Task: estimate the r2SCAN+rVV10 result for the (100) surface of Sr2Ca2SbBiO (space group I4mm) (11.9 Å film).
Answer: surface energy σ 1.11 J/m2

Task: estimate the SG4 result for antifluorite dimagnesium carbide.
Answer: polycrystalline Poisson's ratio ν (Hill average) 0.163, isotropic aggregate VP 9.063 km/s, isotropic aggregate VS 5.753 km/s and Debye temperature from elastic wave velocities 795.8 K

Q: What does HSE06 give for a (11-20)-oriented film of Ga2ZnPdSc4 (approximately 9 Å thick, {110} in cubic notation)?
A: The calculated E_gap is 0.00 eV.

Experimentally, MoSi2 (I4/mmm) has a work function of 4.5 eV.
Task: estimate the r2SCAN+SOC result for molybdenum disilicide(001) (space group Pnma) (4.2 Å slab).
Answer: electron work function 3.80 eV

Task: estimate the OFR2 result for As replacing Se (site 1 of 3) in BiAg3Se4 (space group Pmn2_1) (site fraction 1/16).
Answer: electronic density of states near the Fermi level (within about 0.4 eV) 0.600 states/eV per atom

Task: estimate the HSE06 result for ZnCd4Te5(010) (space group Cm) (9.0 Å slab).
Answer: E_vac − E_VBM 5.78 eV

Task: estimate the r²SCAN result for TiSnS4 (space group Pnc2).
Answer: a-axis length 6.206 Å, b lattice parameter 5.602 Å and c 7.137 Å

Task: estimate the GGA-PBEsol result for In substituting for Cr in Ba2ZrCrO6 (space group Fm-3m) (1 in 4).
Answer: electronic density of states near the Fermi level (within about 0.4 eV) 0.264 states/eV per atom, spin polarisation of the electronic states near the Fermi level 99.75 %, cell spin magnetic moment 5 Bohr magnetons and largest local magnetic moment (spin contribution) 1.465 Bohr magnetons

Task: estimate the r²SCAN result for Al7GaSb4As4 (space group Pmm2).
Answer: enthalpy of formation -0.39 eV/atom

Q: What does r2SCAN+rVV10 give for a neutral Al-site vacancy (14-fold site) in Al6Cu3Ni2Co (space group Cmmm) (24-atom supercell, referenced to the pure elements)?
A: The defect formation energy is 2.28 eV.

Task: estimate the optPBE-vdW result for the (101) surface of TiTa4Mo5 (space group P4/mmm) (9.4 Å film) (remark: doubtful: it includes the strain energy of another functional's geometry).
Answer: surface energy σ 3.07 J/m2

Task: estimate the HSE06 result for Ge47Se (space group C2).
Answer: calculated maximum bandgap in the neighbourhood of the Fermi energy 0.625 eV and calculated energy gap between occupied and unoccupied states 0.000 eV

Task: estimate the r²SCAN result for Gd2SCl4(001) (space group C2/c) (10.3 Å slab).
Answer: E_vac − E_VBM 7.88 eV

Task: estimate the HSE06 result for a neutral Ga vacancy (site 2 of 2) in InGaSe2 (space group P3m1) (32-atom cell) (remark: doubtful).
Answer: cell spin magnetic moment 0.500 Bohr magnetons and largest local magnetic moment (spin contribution) 0.043 Bohr magnetons

Q: What does HSE06+D3 give for a two-dimensional (2D) nanosheet of CdCa2I6 (space group P-31m) (1-layer)?
A: The calculated E_gap is 3.99 eV.

Task: estimate the r2SCAN+rVV10 result for Fe substituting for Mg in MgTi2O4 (space group I41/amd) (1 in 4).
Answer: electronic density of states near the Fermi level (within about 0.4 eV) 0.419 states/eV per atom, spin polarisation of the electronic states near the Fermi level -12.10 %, cell spin magnetic moment 3.122 Bohr magnetons and largest local magnetic moment (spin contribution) 3.251 Bohr magnetons

Experimentally, CdSe (P63mc) has an ionisation energy of 6.65 eV.
Q: What does r²SCAN give for a (10-10)-oriented surface of cadmoselite (cadmium selenide) (14.9 Å slab)?
A: The E_vac − E_VBM is 5.96 eV.

Q: What does HSE06 give for MnP-type palladium monosilicide(110) (4.4 Å slab)?
A: The electron work function is 4.85 eV.

Experiment gives MgTa2O6 (P42/mnm) an optical gap of 4.28 eV (at an unstated temperature, from the absorption edge in transmission, on a single crystal).
Task: estimate the HSE06 result for Si substituting for O (site 1 of 2) in MgTa2O6 (space group P42/mnm) (1 in 24).
Answer: calculated maximum bandgap in the neighbourhood of the Fermi energy 2.465 eV and calculated energy gap between occupied and unoccupied states 1.511 eV

Task: estimate the MACE-MPA-0 (machine-learned potential) result for neutral Au on the In site (site 1 of 3) in Sn2In3Au4Sb (space group P3m1) (30-atom supercell, referenced to the pure elements).
Answer: defect formation energy 0.39 eV

Task: estimate the HSE06 result for a neutral O-site vacancy (site 2 of 5) in Cd5B3O9Cl (space group Cm) (36-atom supercell, referenced to the pure elements).
Answer: defect formation energy 4.81 eV

Q: What does r²SCAN give for Rb replacing Ba in In3Pd4MgBa2 (space group C222) (site fraction 1/6)?
A: The a-axis length is 6.755 Å, the b lattice parameter is 6.757 Å, the c is 10.76 Å, the avg. dopant–NN distance (18 neighbors) is 3.671 Å and the change in average atomic volume is -0.026 %.

Task: estimate the r²SCAN result for Ta substituting for Mo in wolframite-type NiMoO4 (space group P2/c) (1 in 4).
Answer: largest local magnetic moment (spin contribution) 1.579 Bohr magnetons

Q: What does r2SCAN+rVV10 give for Ge6SnTe8 (space group R-3) (remark: doubtful: the gap is so narrow that the bands may be crossed or inverted)?
A: The calculated E_gap is 0.05 eV.

Task: estimate the r²SCAN result for Sn2ZnAu3Sc3 (space group Amm2).
Answer: cell volume per atom 19.9 A^3/atom

Q: What does r²SCAN give for GaIn2P2As(10-10) (space group P-3m1) (9.9 Å slab)?
A: The electron work function is 4.22 eV.

Q: What does HSE06 give for Pt replacing Mg (site 2 of 2) in magnesium orthosilicate (space group P-3m1) (doped with 12.5% platinum)?
A: The a-axis length is 5.983 Å, the c is 4.845 Å, the avg. dopant–NN distance (6 neighbors) is 2.238 Å and the change in average atomic volume is 2.953 %.

Task: estimate the TM result for AlGa3Ag (space group P6_3mc) (remark: doubtful).
Answer: electronic density of states near the Fermi level (within about 0.4 eV) 0.334 states/eV per atom

Q: What does r²SCAN give for Rb4CsF5(100) (space group C2/m) (5.8 Å slab)?
A: The calculated E_gap is 4.23 eV.

Q: What does HSE06 give for In substituting for Si in orthorhombic Ba2SiO4 (space group Pnma) (1 in 4)?
A: The calculated maximum bandgap in the neighbourhood of the Fermi energy is 2.325 eV, the calculated energy gap between occupied and unoccupied states is 1.287 eV, the cell spin magnetic moment is 1 Bohr magnetons and the largest local magnetic moment (spin contribution) is 0.464 Bohr magnetons.

Q: What does HSE06 give for Hg5Zn3Se4Te4 (space group Cm)?
A: The calculated E_gap is 0.19 eV.

Task: estimate the HSE06 result for a neutral Sn-site vacancy in SnZnTi2 (space group P4/mmm) (32-atom supercell, referenced to the pure elements) (remark: doubtful: it includes the strain energy of another functional's geometry).
Answer: defect formation energy 3.55 eV